Simulation summary

| Compound | Symmetry | Method | Remark | Result | measured |
|---|---|---|---|---|---|
| MnGaAl2Sb3Se | R3m | HSE06 | - | density 4.53 g/cm³; energy above competing phases 26 meV/atom | - |
| Sb1 Te4 | C2/m | rev-vdW-DF2 | - | volume 32.4 Å³ per atom | - |
| Hg1 In2 Pd2 Pt1 | Pmc2_1 | r²SCAN, for the best-conducting or the mean polarisation | above a zero of ε1 at 3.60 eV that is too damped to count | energy of the lowest plasmon for the best-conducting or the mean polarisation 10.76 eV | - |
| rhombohedral As2Te3 | - | optB86b-vdW | - | computed band gap 0.11 eV | As2Te3 (alpha, monoclinic, C2/m): band gap = 0.46 eV |